formula & symmetry & system & method & remark & result & measured \\
\hline
layered perovskite Sr2RuO4 & I4/mmm & at 15 GPa & PBEsol & - & electronic density of states near the Fermi level (within about 0.2 eV) 0.417 states/eV per atom & - \\
Os$_{2}$B$_{3}$ & No. 194 & - & r2SCAN & - & formation energy -0.3 eV per atom & - \\
YAlO$_{3}$ perovskite & - & (100)-plane biaxial strain: +3% & DD-PBE0 & - & computed electronic band gap 7.6 eV & - \\
CO2 & P42/mnm & - & LDA & - & arithmetic mean of the Voigt and Reuss shear moduli 8.09 GPa; VRH-averaged elastic modulus E 20.89 GPa; elastic modulus C$_{11}$ 19.45 GPa; elastic modulus C$_{12}$ 13.16 GPa; elastic modulus C$_{13}$ 15.50 GPa & CO2 (solid, Pa-3): Young's modulus 13.12 GPa (80 K) \\
2H-NbSe2 & P63/mmc & - & vdW-DF3-opt1 & - & atomic volume 22 Å³/atom & volume 21.44 Å³/atom (diffraction) \\
Li2HgGeS2Se2 & Fmm2 & +2% biaxial strain in the (001) plane & WC & doubtful & directional harmonic mean hole mass ⟨1/m$_{h}$*⟩⁻¹ 0.523 m_e & - \\
Ta6CuAu & P4/mmm & - & PET-OMAD-S (machine-learned potential) & - & arithmetic mean of the Voigt and Reuss shear moduli 47.87 GPa; VRH-averaged elastic modulus E 132.2 GPa; elastic modulus C$_{11}$ 221.2 GPa; elastic modulus C$_{12}$ 194.8 GPa; elastic modulus C$_{13}$ 146.0 GPa; elastic modulus C$_{33}$ 249.6 GPa & - \\
ZrScP4 & P6/mmm & - & HSE06 & - & atomic volume 16 Å³/atom & - \\
Cd$_{4}$HgSTe$_{4}$ & No. 160 & - & Stillinger-Weber (force field) & - & K$_{0}$ 46 GPa & - \\
Lu4ZrAg5 & P4/mmm & - & HISS & - & atomic volume 22 Å³/atom & - \\
CaZn & P4/mmm & - & PBEsol & - & atomic volume 24 Å³/atom & - \\
CoTeI & No. 11 & - & SCAN & doubtful: it includes the strain energy of another functional's geometry & formation energy -0.3 eV per atom & - \\
Co3CuInBi & P3m1 & - & PBEsol & - & electronic density of states near the Fermi level (within about 0.2 eV) 0.825 states/eV per atom; DOS spin polarization near E$_{F}$ 6.46 %; largest local spin magnetic moment μ$_{spin}$ 0.551 Bohr magnetons & - \\
Fe5Ni2 & C2/m & - & PBEsol & - & formation energy 0.0 eV per atom & - \\
Ca$_{4}$Ni$_{4}$Ga & No. 12 & - & r²SCAN+rVV10 & - & atomic volume 20 Å³/atom & - \\
SnC$_{2}$N$_{2}$Te$_{2}$ & No. 2 & - & r²SCAN+rVV10 & - & atomic volume 24 Å³/atom & - \\
KGdTe$_{2}$ & No. 166 & - & PBEsol & - & net magnetic moment μ 1.8 μ_B/atom & - \\
Hg$_{3}$Mg$_{5}$S$_{7}$Se & No. 156 & - & MS2 & doubtful: it includes the strain energy of another functional's geometry & formation energy -1.0 eV per atom & - \\
Ti3Pt2NiSi3 & P3m1 & +1% uniaxial strain along [11-20] & PET-OMat-S (machine-learned potential) & - & strain energy per atom 1.004 meV atom⁻¹; uniaxial stress (tension positive) 1.984 GPa & - \\
YGa$_{5}$AlN$_{7}$ & No. 160 & in the unit cell of YSc$_{5}$AlN$_{7}$ & OFR2 & - & computed electronic band gap 0.4 eV & - \\
PuRu2 & P63/mmc & - & TASK & doubtful & electronic density of states near the Fermi level (within about 0.4 eV) 1.632 states/eV per atom; DOS spin polarization near E$_{F}$ 57.59 %; largest local spin magnetic moment μ$_{spin}$ 5.341 Bohr magnetons & - \\
Co$_{3}$Pt$_{2}$Ni$_{3}$ & No. 166 & - & AM05 & doubtful: it includes the strain energy of another functional's geometry & formation energy 0.1 eV per atom & - \\
Ti$_{3}$Ga$_{2}$ & No. 127 & - & HSE03 & without LO-TO splitting & maximum zone-center phonon frequency (no LO-TO splitting) 345 cm⁻¹ & - \\
Ag5Sn2 & P-1 & - & r2SCAN & - & electronic density of states near the Fermi level (within about 0.2 eV) 0.308 states/eV per atom & - \\
RbCdCl$_{2}$Br & No. 123 & uniaxial ε_[001] = +2%, ε$_{⊥}$ = 0 & r²SCAN+D3(BJ) & - & computed minimum direct energy gap 2.677 eV & - \\
MgNiZn$_{10}$ & No. 44 & - & HSE06 & - & computed electronic band gap 0.0 eV & - \\
LaNi$_{12}$B$_{6}$ & No. 166 & - & SevenNet-0 (machine-learned potential) & - & K$_{0}$ 177 GPa & - \\
RbScS$_{2}$ & No. 194 & in the unit cell of CsScS$_{2}$ & HSE06 & - & electron band mass 0.67 m_e & - \\
Ta$_{4}$Co$_{3}$Ni & No. 38 & - & PET-OMat-S (machine-learned potential) & without LO-TO splitting & maximum zone-center phonon frequency (no LO-TO splitting) 231 cm⁻¹ & - \\
SnGeSTe & Pm & -3% uniaxial strain along [010] & r²SCAN+rVV10 & - & directional harmonic mean hole mass ⟨1/m$_{h}$*⟩⁻¹ 0.300 m_e; strain energy per atom 4.405 meV atom⁻¹; uniaxial stress (tension positive) -1.746 GPa & - \\
Cs$_{3}$TaO$_{2}$S$_{2}$ & No. 44 & - & PBEsol & - & mass density 3.943 g/cc; average distance from each atom to its closest neighbor 2.406 angstrom; unit-cell edge length a 6.629 angstrom; lattice constant b 10.86 angstrom; unit cell dimension c 7.903 angstrom; average Ta-site bond length (2 nearest neighbors) 1.820 angstrom & - \\
Ga$_{3}$AlNBi$_{3}$ & No. 25 & - & vdW-DF3-opt1 & - & atomic volume 25 Å³/atom & - \\